Calculated properties

compound; symmetry; case; method; result; expt.
Li3Au; Fm-3m; -; SCAN; "D(E) averaged from about 0.2 eV below to about 0.2 eV above E_F 0.293 states/eV per atom; average Fermi velocity 7.817 10⁵ m/s"; -
LiCu2Si; Fm-3m; -; LDA; "D(E) averaged from about 0.2 eV below to about 0.2 eV above E_F 0.215 states/eV per atom; average Fermi velocity 10.93 10⁵ m/s"; -
LuNi2B2C; I4/mmm; -; PBEsol; "D(E) averaged from about 0.2 eV below to about 0.2 eV above E_F 0.485 states/eV per atom; Hill shear modulus 79.87 GPa; aggregate Young's modulus Y (VRH) 212.2 GPa; stiffness matrix element C11 299.5 GPa; stiffness matrix element C12 172.1 GPa; stiffness matrix element C13 147.6 GPa"; C11 = 293.9 GPa (77 K, ultrasonic phase method), C12 = 163.4 GPa (77 K, ultrasonic phase method)
C15 SrIr2; -; -; PBEsol; "D(E) averaged from about 0.2 eV below to about 0.2 eV above E_F 1.006 states/eV per atom; Drude ħω_p (rms average over x, y and z) 3.382 eV; (ρλ)_avg over directions 13.18 10⁻¹⁶ Ω m²"; -
B2 HfRu; Pm-3m; -; LDA; "D(E) averaged from about 0.2 eV below to about 0.2 eV above E_F 0.227 states/eV per atom; average Fermi velocity 6.745 10⁵ m/s"; -
theta-TaN; P-6m2; at 12 GPa; PBEsol; D(E) averaged from about 0.2 eV below to about 0.2 eV above E_F 0.035 states/eV per atom; -
RuNiSi2; P4/mmm; -; PBEsol; "D(E) averaged from about 0.2 eV below to about 0.2 eV above E_F 0.345 states/eV per atom; average Fermi velocity 4.761 10⁵ m/s; Hill shear modulus 80.46 GPa; aggregate Young's modulus Y (VRH) 216.8 GPa; stiffness matrix element C11 351.1 GPa; stiffness matrix element C12 174.4 GPa"; -
Hf2NbC2N; P3m1; -; r2SCAN; "D(E) averaged from about 0.2 eV below to about 0.2 eV above E_F 0.247 states/eV per atom; Hill shear modulus 190.1 GPa; aggregate Young's modulus Y (VRH) 461.7 GPa; stiffness matrix element C11 518.0 GPa; stiffness matrix element C12 138.8 GPa; stiffness matrix element C13 153.6 GPa"; -
C15 Laves phase BaPt2; -; -; LDA (VWN); D(E) averaged from about 0.2 eV below to about 0.2 eV above E_F 0.567 states/eV per atom; -
AlB2-type VB2; -; -; AM05; "D(E) averaged from about 0.2 eV below to about 0.2 eV above E_F 0.389 states/eV per atom; average Fermi velocity 5.034 10⁵ m/s; Drude ħω_p (rms average over x, y and z) 6.184 eV; in-plane Drude plasma frequency 5.895 eV; ħω_p,c 6.724 eV; (ρλ)_avg over directions 7.049 10⁻¹⁶ Ω m²"; -
W3Ni; Pm-3m; -; LDA; "D(E) averaged from about 0.2 eV below to about 0.2 eV above E_F 0.768 states/eV per atom; average Fermi velocity 5.549 10⁵ m/s"; -
perovskite-type YRh3B; -; on the lattice of LaRh3B; PBEsol; D(E) averaged from about 0.2 eV below to about 0.2 eV above E_F 0.734 states/eV per atom; -
Zr2CN; P-6m2; -; PBE; D(E) averaged from about 0.2 eV below to about 0.2 eV above E_F 0.228 states/eV per atom; -
HfRuPdSi2; I-4m2; -; revPBE; D(E) averaged from about 0.2 eV below to about 0.2 eV above E_F 0.430 states/eV per atom; -
SrCuP; P6_3/mmc; -; PBEsol; "D(E) averaged from about 0.2 eV below to about 0.2 eV above E_F 0.125 states/eV per atom; Drude ħω_p (rms average over x, y and z) 1.506 eV; in-plane Drude plasma frequency 1.758 eV; ħω_p,c 0.788 eV; (ρλ)_avg over directions 88.35 10⁻¹⁶ Ω m²; ab-plane ρ × λ 68.33 10⁻¹⁶ Ω m²"; -
CuAl3; I4/mmm; on the lattice of TiAl3; PBEsol; "D(E) averaged from about 0.2 eV below to about 0.2 eV above E_F 0.388 states/eV per atom; average Fermi velocity 11.36 10⁵ m/s"; -